Crystal & Symmetry & Case & Method & Remark & Result & expt. \\
\hline
In3GaAs4 & P3m1 & using the In3GaP4 cell parameters & PBEsol & - & average nearest-neighbor distance 2.477 Å; average nearest-neighbor distance at the 4-coordinate As site 2.501 Å & - \\
B2 NiAl & Pm-3m & - & AM05 & - & volume per atom 11.7 A^3/atom & volume 11.96 Å³/atom (diffraction) \\
LaScTa2O8 & Cm & - & BLYP & doubtful & direction-averaged hole mass m_h (harmonic mean) 4.211 mₑ & - \\
Pb3Ge2Te5 & R-3m & -1% biaxial strain in the (10-10) plane & PBEsol & doubtful & direction-averaged hole mass m_h (harmonic mean) 0.073 mₑ & - \\